First-principles data

Task: estimate the hybrid DFT (HSE06) result for Ni3In (space group P63/mmc) (remark: doubtful; without LO-TO splitting).
Answer: highest-frequency Γ mode without LO–TO splitting 339 cm-1

Task: estimate the DFT (PBEsol) result for SeV (space group P6_3/mmc) (remark: not the ground state; without LO-TO splitting).
Answer: highest-frequency Γ mode without LO–TO splitting 254 cm-1

Task: estimate the DFT (r2SCAN) result for FeNbNiSi2 (space group I-4m2) (remark: without LO-TO splitting).
Answer: highest-frequency Γ mode without LO–TO splitting 554 cm-1

Q: What does DFT (PBEsol) give for AlIn3Mg2O8 (space group R-3m) (remark: without LO-TO splitting)?
A: The highest-frequency Γ mode without LO–TO splitting is 620 cm-1.

Q: What does PET-OMAD-S (machine-learned potential) give for LiZnSeCl (space group R3m) (remark: without LO-TO splitting)?
A: The highest-frequency Γ mode without LO–TO splitting is 321 cm-1.

Task: estimate the hybrid DFT (HSE06) result for In4NAs2Bi (space group I-4) (remark: without LO-TO splitting).
Answer: highest-frequency Γ mode without LO–TO splitting 459 cm-1

Measurements on BaSi2 (orthorhombic, Pnma) find a highest zone-centre phonon of 486 cm⁻¹ (film, Raman microscopy).
Task: estimate the DFT (PBEsol) result for SrSi2-type BaSi2 (under biaxial strain of +1% in the (111) plane) (remark: without LO-TO splitting).
Answer: highest-frequency Γ mode without LO–TO splitting 364 cm-1

Q: What does SevenNet-l3i5 (machine-learned potential) give for AsAuSr (space group P-6m2) (fixed SrAuP cell) (remark: without LO-TO splitting)?
A: The highest-frequency Γ mode without LO–TO splitting is 199 cm-1.